First-principles data

1. Ca26ThC27Se9 in P3m1, No. 156: B3LYP magnetic moment 0.00 μB per atom
2. Y2Be2SiO7 in P2_1, No. 4, site: Y1: an estimate of Ce³⁺'s light (PBEsol ΔSCF and a learned potential's force constants, scaled to measurement) estimated photon energy of 5d → 4f emission from trivalent cerium 2.87 eV
3. La3YTi2O10 (lanthanum yttrium titanium oxide) in Pm, No. 6: r²SCAN ΔH_f -3.67 eV per atom
4. Ca20PbHgSn6As6Se18 in P-31m, No. 162: r2SCAN+rVV10 crystal density 4.53 g/cm3, energy relative to competing phases 37 meV atom⁻¹, cohesive energy of the solid 4.33 eV per atom
5. CaMnCrO4 (calcium manganese chromium oxide) in Pc, No. 7, ion: Ca, by: vacancy, directions: 1: a search for hops corrected in HSE06 (with a learned potential, which alone relaxed some or all structures) (remark: here with no correction for the supercell's size) HSE06 migration energy for vacancy-mediated Ca diffusion along the most favorable pathway 0.64 eV
6. LaSb3S6 in P21/m: r2SCAN+D4 K_0 31 GPa
7. LiSbTe2 in P-3m1, No. 164: r2SCAN+rVV10 V/N 28.2 A^3/atom
8. CdBe3Te4 in P-43m: r²SCAN magnetic moment 0.00 μB per atom